Calculated properties

At the r²SCAN level, tin replacing sulfur (site 1 of 3) in wurtz-stannite Cu2HgSiS4 (on 1 of 16 sublattice sites) shows a substitutional energy of 2.48 eV.
At the HISS level, TiPdAl [P63/mmc] shows an average DOS within approximately ±0.4 eV of the Fermi level of 0.471 states/eV per atom.
According to HSE, Ca2SiO4 [C2/c] has a volume per atom of 13.6 Å3/atom. As measured, Ca2SiO4 (P21/c) has a volume of 12.37 Å³/atom (diffraction).
According to r2SCAN+SOC, neutral antisite tantalum on the molybdenum sublattice (site 2 of 3) in TaNb2Mo3 [Pmma] (relative to the pure elements, supercell of 24 atoms) (remark: doubtful: it includes the strain energy of another functional's geometry) has a ΔEf of 0.06 eV.
At the PET-OMAD-S (machine-learned potential) level, neutral antisite zirconium on the vanadium sublattice in Zr2V3W [R-3m] (relative to the pure elements, supercell of 24 atoms) shows a ΔEf of 0.72 eV.
At the HSE level, CaY2O4 [Fd-3m] shows a theoretical density of 4.247 g/cm^3, an average nearest-neighbor distance of 2.279 Å, an a-axis length of 9.589 Å and a mean separation ⟨d⟩ between calcium and its 4 closest neighbors of 2.298 Å.
At the GGA-PBEsol level, Ca4Ni3Bi8 [P-4m2] shows an average DOS within approximately ±0.4 eV of the Fermi level of 0.668 states/eV per atom.
At the HSE06+D3(BJ) level, a neutral native aluminum interstitial in InAlS3 [C2/m] (30 atoms per supercell) (remark: doubtful) shows a calculated widest band gap in the vicinity of the Fermi level of 0.859 eV.
At the HSE12 level, the (010) surface plane of AgZnGaTe3 [Cm] (film 10.8 angstroms in thickness) shows an ionization potential (IP) of 5.79 eV.
According to GGA-PBEsol, TiCr2O6 [P-31m] has a magnetic moment per atom of 0.44 μB per atom.
At the MACE-MPA-0 (machine-learned potential) level, cesium replacing barium (8-fold site) in tribarium silicate [I4/mcm] (on 1 of 12 sublattice sites) shows a substitutional energy of 3.29 eV.
According to r²SCAN, a neutral native selenium interstitial in ordered ZnS0.5Se0.5 [Cm] (relative to the pure elements, supercell of 24 atoms) (remark: doubtful: it includes the strain energy of another functional's geometry) has a ΔEf of 3.14 eV.
According to HSE, calcium replacing strontium (9-fold site) in strontium digermanide [Pnma] (on 1 of 8 sublattice sites) (remark: doubtful: it includes the strain energy of another functional's geometry) has a substitutional energy of 0.16 eV.
At the PBEsol+D3(BJ) level, the (100) surface of CsH2I [Pmmn] (10.8 Å film) shows an ionization potential (IP) of 5.36 eV.
At the GGA-PBEsol level, Ge2SnSiO8 [P-1] shows a hole conductivity effective mass (directional harmonic mean) of 1.337 m₀ and an excess enthalpy over a mechanical mixture of P21/c GeSiO4 and P21/c GeSnO4 of 33.91 meV/atom.
At the optB88-vdW level, titanium replacing hafnium (next to 9 Hf, 1 Pd and 4 Pt) in Hf4PtPd [P4/mmm] (doped with 12.5% titanium) shows an average DOS within approximately ±0.4 eV of the Fermi level of 0.630 states/eV per atom.